Simulation summary

CsCl-type LiAg by r2SCAN+rVV10 → mean atomic volume 15 Å^3/atom [measured: volume 15.90 Å³/atom (diffraction)]
La2Bi (I4/mmm), +0.75% biaxial strain in the (001) plane by PBEsol → mean atomic volume 33 Å^3/atom
ZrTiNbN3 (Imm2), -0.8% isotropic strain within the (001) plane by PBEsol → mean atomic volume 10 Å^3/atom
MnCoPtNi (Pmmm) by PET-OMat-S (machine-learned potential) → mean atomic volume 13 Å^3/atom
Na3BiSe3 (P2_13), at p = 1 GPa by PET-OMat-S+D3(BJ) (machine-learned potential) → mean atomic volume 23 Å^3/atom
Hg2SSe (P-4m2) by rev-vdW-DF2 → mean atomic volume 29 Å^3/atom
Y2ScInN4 (R3m), -2.4% isotropic strain within the (11-20) plane by PET-MAD-S 1.6+D3(BJ) (machine-learned potential) → mean atomic volume 13 Å^3/atom
WSSe (P-6m2), +4.5% biaxial strain in the (0001) plane by GFN1-xTB (tight binding) → mean atomic volume 19 Å^3/atom
Hg6SeS2Te3 (P31m) by SevenNet-0 (machine-learned potential) → mean atomic volume 33 Å^3/atom
InGaAlP3 (Imm2) by MACE-MPA-0 (machine-learned potential) → mean atomic volume 23 Å^3/atom
Cd2Zn6S7Se (P3m1), +1.6% isotropic strain within the (0001) plane by Stillinger-Weber (force field) → mean atomic volume 22 Å^3/atom
hcp Pd (P63/mmc), +1% biaxial strain in the (10-10) plane by PBEsol → mean atomic volume 15 Å^3/atom [measured: unstrained Pd (Fm-3m): volume 14.71 Å³/atom (diffraction)]